First-principles data

We ran DFT (PBEsol) on Sr4Sn2Sb3P [Cm] and found that its computed band gap is 0.00 eV.

We ran HSE06 hybrid DFT on the (101̄0) Y₃MnAl₃Si₂ surface [P6̄2m] (film thickness 5.9 Å) (remark: not the ground state) and found that its computed band gap is 0.00 eV.

When the (110) CaPtAs surface [Pmc2₁] (film thickness 11.7 Å) is calculated with HISS, the computed band gap is 0.68 eV. When bulk CaPtAs (I41md) is measured, the band gap is 0 eV (a metal, no gap).

We ran DFT (PBEsol) on ordered Hf₂In₀.₂₅Ga₀.₂₅Al₀.₅N [Imm2] and found that its computed band gap is 0.00 eV.